Computed values

DFT-r2SCAN predicts that Mn2O3 (space group Im-3) has an atomic volume of 9.9 A^3/atom. In the lab, Mn2O3 (Ia-3) shows a volume of 10.44 Å³/atom (diffraction).

DFT-r2SCAN predicts that Eu₂Cr₅O₁₀ (space group P1̄) has an atomic volume of 12.3 A^3/atom.

DFT-r2SCAN predicts that ScAlN₂ (space group R3̄m) has an atomic volume of 11.3 A^3/atom.

DFT-r2SCAN predicts that Cu₃HgS₃ (space group Pm) has an atomic volume of 19.6 A^3/atom.